Computed values

SCAN run on LuYO3 [P3m1] finished: enthalpy of formation = -3.88 eV/atom
DFT (PBEsol) run on MoVC2 [R3m] finished: electronic density of states near the Fermi level (within about 0.2 eV) = 0.663 states/eV per atom, Fermi-surface average of vF = 3.479 10⁵ m/s, Hill shear modulus = 46.95 GPa, Young's modulus (Voigt–Reuss–Hill average) = 132.0 GPa, elastic tensor component C11 = 288.0 GPa, elastic tensor component C12 = 201.9 GPa
DFT (PBEsol) run on Sr2ZnN2 [I4/mmm] finished: cell volume per atom = 18.5 Å^3/atom [experiment: volume = 19.24 Å³/atom (diffraction)]
PET-OMAD-S (machine-learned potential) run on maldonite (Au2Bi) finished: Hill shear modulus = 25.20 GPa, Young's modulus (Voigt–Reuss–Hill average) = 70.66 GPa, elastic tensor component C11 = 147.5 GPa, elastic tensor component C12 = 106.3 GPa, elastic tensor component C44 = 28.86 GPa, ν_VRH = 0.402